Simulation summary

Task: estimate the GGA-PBEsol result for Na2 Se4 Si1 Zn1 (No. 82) (at 6 GPa).
Answer: m$_{h}$* (harmonic average over directions) 0.413 m₀

Q: What does r²SCAN give for sodium hexafluorotantalate (No. 132)?
A: The K$_{0}$ is 31 GPa.
Measurements on NaTaF6 (Fm-3m) find a bulk modulus of 14.47 GPa (high-pressure powder diffraction).

Q: What does PET-OMat-S (machine-learned potential) give for Cs3 I2 O1 Rb1 (No. 71) (+2% biaxial strain in the (001) plane)?
A: The energy relative to the unstrained structure is 2.340 meV atom⁻¹ and the average in-plane normal stress (+ tensile, − compressive) is 0.381 GPa.

Q: What does rSCAN give for A15 V$_{3}$Pb?
A: The theoretical band gap is 0.0 eV.
Experiment gives V3Pb (Pm-3n) a band gap of 0 eV (A15, a metal, no gap).

Task: estimate the GGA-PBEsol result for CoPd4Ni2Cu (P4mm) (-1% biaxial strain in the (001) plane).
Answer: lattice parameter a 2.645 Å, c-axis lattice parameter 14.48 Å, crystallographic density D$_{x}$ 10.91 g/cm^3, nearest-neighbor distance averaged over all atoms 2.593 Å, min. Pd–1NN distance 2.585 Å and longest Pd–neighbour distance in the first coordination sphere 2.645 Å

Q: What does r²SCAN give for Ni7 Pt5 (No. 47) (remark: doubtful: it includes the strain energy of another functional's geometry)?
A: The total energy with respect to the P2 structure is 10.81 meV atom⁻¹.

Q: What does DFT-LDA give for nickel diselenide (No. 205)?
A: The cell volume per atom is 16 Å^3/atom.
Experiment gives NiSe2 (Pa-3) a volume of 17.65 Å³/atom (diffraction).

Q: What does GGA-PBEsol give for inverse perovskite La$_{3}$InN (+4.5% biaxial strain in the (001) plane) (remark: without LO-TO splitting)?
A: The maximum zone-center phonon frequency (no LO-TO splitting) is 347 cm^-1.

Q: What does DD-r2SCANH give for C14H4Se12 (P21)?
A: The theoretical E$_{g}$ (direct) is 2.622 eV.

Task: estimate the WC result for Ir1 Ru3 (No. 221).
Answer: D(E) averaged from about 0.2 eV below to about 0.2 eV above E$_{F}$ 0.936 states/eV per atom and average electron speed at the Fermi level 6.268 10⁵ m/s

Q: What does HSE give for Br2 Hf1 I4 In2 (No. 12) (+3% biaxial strain in the (100) plane, other dimensions held) (remark: doubtful)?
A: The m$_{h}$* (harmonic average over directions) is 1.103 m₀.

Q: What does optPBE-vdW give for Bi1 Nb1 Sc1 (No. 139) (on the lattice of ScZrBi)?
A: The D(E) averaged from about 0.2 eV below to about 0.2 eV above E$_{F}$ is 0.826 states/eV per atom.

Q: What does HSE give for U2RuGa8 (P4/mmm) (remark: not the ground state)?
A: The D(E) averaged from about 0.4 eV below to about 0.4 eV above E$_{F}$ is 0.317 states/eV per atom and the degree of spin polarisation around E$_{F}$ is -3.24 %.

Task: estimate the SevenNet-l3i5 (machine-learned potential) result for MnCu3 (Pm-3m) (remark: not the ground state).
Answer: modulus of rigidity (Hill average) 39.98 GPa, aggregate Young's modulus Y (VRH) 108.8 GPa, c$_{11}$ 157.4 GPa, c$_{12}$ 116.3 GPa, c$_{44}$ 62.29 GPa and ν$_{VRH}$ 0.360

Q: What does MACE-MPA-0 (machine-learned potential) give for Hf4 Ir3 Pt4 Rh1 Zn4 (No. 215)?
A: The c$_{11}$ is 141.9 GPa, the c$_{12}$ is 222.1 GPa and the c$_{44}$ is 85.01 GPa.

Task: estimate the LAK result for Y3HfO (Pm-3m).
Answer: cell volume per atom 24 Å^3/atom

Task: estimate the WC result for Ir2 Mn1 V1 (No. 123).
Answer: total magnetic moment per atom 0.4 μ_B/atom

Q: What does r²SCAN give for O4 Ti1 V1 (No. 119) (-0.75% biaxial strain in the (001) plane)?
A: The cell volume per atom is 11 Å^3/atom.

Task: estimate the OFR2 result for C1 In1 Nb1 Sc1 (No. 164).
Answer: D(E) averaged from about 0.2 eV below to about 0.2 eV above E$_{F}$ 0.395 states/eV per atom

Q: What does HSE give for ScBi2Te4 (R-3m)?
A: The theoretical band gap is 0.0 eV.

Task: estimate the SevenNet-0 (machine-learned potential) result for Cr1 Ru1 V6 (No. 123).
Answer: lowest optical-branch frequency at the BZ center (negative for an imaginary mode) -31.73 cm^-1

Task: estimate the mBEEF result for Lu1 Na2 Sc1 Te4 (No. 10) (remark: doubtful).
Answer: average electron effective mass 0.65 m₀

Q: What does r²SCAN give for Co4 Mg1 Ti3 (No. 166) (remark: doubtful)?
A: The cell volume per atom is 13 Å^3/atom.

Q: What does HSE give for 9R-zinc sulphide?
A: The theoretical E$_{g}$ (direct) is 3.337 eV and the m$_{h}$* (harmonic average over directions) is 0.435 m₀.
When ZnS (phase not stated) is measured, the hole mass is 0.58 m_e (300 K, zincblende and wurtzite not distinguished). When ZnS (zincblende, F-43m) is measured, the band gap is 3.66 eV (300 K, direct).